Calculated properties

| Crystal | Space group | Functional | Atomic volume [Å3/atom] | lab value |
|---|---|---|---|---|
| Cs3H2F | Cmcm | PBEsol+D3 | 28.0 | - |
| W | Im-3m | N12 | 15.8 | volume = 15.85 Å³/atom (diffraction) |